Calculated properties

When Cs2LiNF6 [Fm-3m] (P = 9 GPa) is calculated with HSE06, the a-axis lattice constant is 8.068 Å, the ρ is 5.069 g/cm3, the mean nearest-neighbor separation is 2.059 Å, the shortest N–neighbor distance in the first coordination shell is 1.807 Å, the maximum first-shell bond length around nitrogen is 1.807 Å and the volumetric strain is -14.18 %.
When Ge2MnTe4 [R-3m] ((0001)-plane biaxial strain: +1.5%) is calculated with r²SCAN+rVV10, the a-axis lattice constant is 4.057 Å, the cell parameter along the c axis is 40.86 Å, the ρ is 6.078 g/cm3, the mean nearest-neighbor separation is 2.777 Å, the shortest Mn–neighbor distance in the first coordination shell is 2.785 Å and the maximum first-shell bond length around manganese is 2.785 Å.
We ran r²SCAN+D3(BJ) on V2Se [P4/nmm] (+1.6% uniaxial strain along [001]) and found that its a-axis lattice constant is 3.127 Å, its cell parameter along the c axis is 9.639 Å, its ρ is 6.373 g/cm3, its mean nearest-neighbor separation is 2.538 Å, its shortest Se–neighbor distance in the first coordination shell is 2.505 Å and its maximum first-shell bond length around selenium is 2.630 Å.
When VMo3S7Se [Cm] (uniaxial strain ∥ [001]: -3%) is calculated with r²SCAN+D3(BJ), the a-axis lattice constant is 25.14 Å, the b is 3.212 Å, the cell parameter along the c axis is 5.359 Å, the ρ is 5.043 g/cm3, the mean nearest-neighbor separation is 2.369 Å and the shortest Se–neighbor distance in the first coordination shell is 2.497 Å.
When ordered Sn0.2Ge0.8Se [C2/m] (uniaxial strain ∥ [100]: +1%) is calculated with r2SCAN, the a-axis lattice constant is 13.53 Å, the b is 4.014 Å, the cell parameter along the c axis is 9.902 Å, the ρ is 5.721 g/cm3, the mean nearest-neighbor separation is 2.760 Å and the shortest Se–neighbor distance in the first coordination shell is 2.703 Å.
We ran r2SCAN on WCr2PtC [P4/mmm] ((001)-plane biaxial strain: -0.5%) and found that its a-axis lattice constant is 3.924 Å, its cell parameter along the c axis is 4.082 Å, its ρ is 13.08 g/cm3, its mean nearest-neighbor separation is 2.140 Å, its shortest C–neighbor distance in the first coordination shell is 1.962 Å and its maximum first-shell bond length around carbon is 2.041 Å.
We ran PBEsol on ordered Cd0.2Mg0.8S0.6Te0.4 [Imm2] and found that its a-axis lattice constant is 4.276 Å, its b is 4.282 Å, its cell parameter along the c axis is 29.17 Å, its ρ is 3.489 g/cm3 and its mean nearest-neighbor separation is 2.539 Å.
When Sc3CuPt [P2/m] is calculated with r2SCAN, the a-axis lattice constant is 5.602 Å, the b is 4.529 Å, the cell parameter along the c axis is 7.896 Å, the ρ is 6.523 g/cm3, the mean nearest-neighbor separation is 2.759 Å and the interaxial angle β in the conventional cell is 90.03 °.
We ran HSE06 on Ag2HgSiSe3Te [Cm] (+0.75% biaxial strain in the (010) plane) and found that its a-axis lattice constant is 8.565 Å, its b is 8.310 Å, its cell parameter along the c axis is 7.476 Å, its ρ is 6.097 g/cm3, its mean nearest-neighbor separation is 2.469 Å and its shortest Se–neighbor distance in the first coordination shell is 2.287 Å.
When NaSrHfNbO6 [F-43m] is calculated with r2SCAN, the a-axis lattice constant is 8.063 Å, the ρ is 6.058 g/cm3 and the mean nearest-neighbor separation is 2.160 Å.
We ran PBEsol on FeNi9Zn2 [P4/mmm] ((001)-plane biaxial strain: -1%) and found that its a-axis lattice constant is 3.472 Å, its cell parameter along the c axis is 10.64 Å, its ρ is 9.256 g/cm3, its mean nearest-neighbor separation is 2.450 Å, its shortest Ni–neighbor distance in the first coordination shell is 2.444 Å and its maximum first-shell bond length around nickel is 2.514 Å.
When RhSn4 (P3121) at ambient pressure is measured, a = 6.774, c = 8.614 Å (single crystal, single-crystal X-ray diffraction). When RhSn4 [P3_121] (P = 0.5 GPa) is calculated with r2SCAN, the a-axis lattice constant is 6.819 Å, the cell parameter along the c axis is 8.639 Å, the ρ is 8.272 g/cm3, the mean nearest-neighbor separation is 2.759 Å, the shortest Rh–neighbor distance in the first coordination shell is 2.726 Å and the maximum first-shell bond length around rhodium is 2.849 Å.
When unstrained V5Ge3 (D8_8 type, P63/mcm) is measured, a = 7.262, c = 4.953 Å (hot-pressed specimen with 38 at-% Ge, X-ray diffraction). We ran r2SCAN on V5Ge3 [P63/mcm] (+1.5% biaxial strain in the (0001) plane) (remark: doubtful) and found that its a-axis lattice constant is 7.372 Å, its cell parameter along the c axis is 4.929 Å, its ρ is 6.766 g/cm3, its mean nearest-neighbor separation is 2.501 Å, its shortest Ge–neighbor distance in the first coordination shell is 2.513 Å and its maximum first-shell bond length around germanium is 2.969 Å.
When Sc4RuCo [P4/mmm] ((001)-plane biaxial strain: +1%) is calculated with PBEsol, the a-axis lattice constant is 3.180 Å, the cell parameter along the c axis is 11.27 Å, the ρ is 4.951 g/cm3, the mean nearest-neighbor separation is 2.699 Å, the shortest Ru–neighbor distance in the first coordination shell is 2.714 Å and the maximum first-shell bond length around ruthenium is 2.714 Å.
When Na2SrSe2 [P-3m1] ((11-20)-plane biaxial strain: -1%) is calculated with HSE06, the a-axis lattice constant is 4.589 Å, the cell parameter along the c axis is 7.452 Å, the ρ is 3.532 g/cm3, the mean nearest-neighbor separation is 2.910 Å, the shortest Se–neighbor distance in the first coordination shell is 2.849 Å and the maximum first-shell bond length around selenium is 3.181 Å.
We ran r2SCAN on W3Pd2 [I4/mmm] and found that its a-axis lattice constant is 2.697 Å, its cell parameter along the c axis is 21.03 Å, its ρ is 16.60 g/cm3, its mean nearest-neighbor separation is 2.697 Å, its shortest Pd–neighbor distance in the first coordination shell is 2.697 Å and its maximum first-shell bond length around palladium is 2.839 Å.
When Cu3InS6 [Cmmm] is calculated with PBEsol, the a-axis lattice constant is 8.952 Å, the b is 10.62 Å, the cell parameter along the c axis is 3.741 Å, the ρ is 4.651 g/cm3 and the mean nearest-neighbor separation is 2.320 Å.
When RuCoSi [P4/nmm] is calculated with PBEsol, the a-axis lattice constant is 3.509 Å, the cell parameter along the c axis is 5.806 Å, the ρ is 8.740 g/cm3, the mean nearest-neighbor separation is 2.312 Å, the shortest Co–neighbor distance in the first coordination shell is 2.297 Å and the maximum first-shell bond length around cobalt is 2.647 Å.
Experimentally, Y2MnS4 (Y2MnS4 type, Cmc21) has a density of 3.94 g/cm³. When Y2MnS4 [Cmc2_1] (NSP calculation) is calculated with PBEsol, the a-axis lattice constant is 3.713 Å, the b is 10.41 Å, the cell parameter along the c axis is 13.08 Å, the ρ is 4.743 g/cm3 and the mean nearest-neighbor separation is 2.423 Å.
When Zr6CrAs2 [P-62m] (at 5 GPa) is calculated with r2SCAN, the a-axis lattice constant is 7.401 Å, the cell parameter along the c axis is 3.588 Å, the ρ is 7.309 g/cm3, the mean nearest-neighbor separation is 2.724 Å, the shortest Cr–neighbor distance in the first coordination shell is 2.566 Å and the maximum first-shell bond length around chromium is 2.566 Å.
We ran HSE06+D3 on C6H6BFO2 [P21/c] (+1% biaxial strain in the (010) plane) and found that its a-axis lattice constant is 5.676 Å, its b is 4.945 Å, its cell parameter along the c axis is 22.27 Å, its ρ is 1.487 g/cm3, its mean nearest-neighbor separation is 1.128 Å and its shortest F–neighbor distance in the first coordination shell is 1.356 Å.
We ran r2SCAN on HfRuGe [Pnma] and found that its a-axis lattice constant is 6.432 Å, its b is 4.136 Å, its cell parameter along the c axis is 7.409 Å, its ρ is 11.87 g/cm3, its mean nearest-neighbor separation is 2.591 Å and its shortest Ru–neighbor distance in the first coordination shell is 2.473 Å.
When ordered Zr3Al0.5Ga0.5N [Amm2] is calculated with r2SCAN, the a-axis lattice constant is 8.913 Å, the b is 3.384 Å, the cell parameter along the c axis is 11.49 Å, the ρ is 6.440 g/cm3 and the mean nearest-neighbor separation is 2.389 Å.
Experiment gives V2GaSn2 (Cmce) a = 5.603, b = 18.798, c = 6.719 Å (diffraction, on the paper's own axes). We ran PBE on V2GaSn2 [Cmce] and found that its a-axis lattice constant is 5.626 Å, its b is 18.84 Å and its cell parameter along the c axis is 6.768 Å.